Calculated properties

Within LDA, Mg2Sc2Cu3 in No. 166 is found to have a calculated band gap of 0.0 eV.

Within r²SCAN0, orthorhombic SiSe2 (at p = 2 GPa) is found to have a calculated band gap of 3.2 eV. Experiment gives SiSe2 (phase not stated) at ambient pressure a band gap of 2.4 eV.

Within PBEsol, MgNi5 in Cmmm is found to have a bulk modulus of 173 GPa.

Within vdW-DF-cx, SrTiO3 in R-3 (-1.5% biaxial strain in the (10-10) plane) is found to have a volume of 13 Å³ per atom. Measurements on unstrained SrTiO3 (Pm-3m) find a volume of 11.91 Å³/atom (diffraction).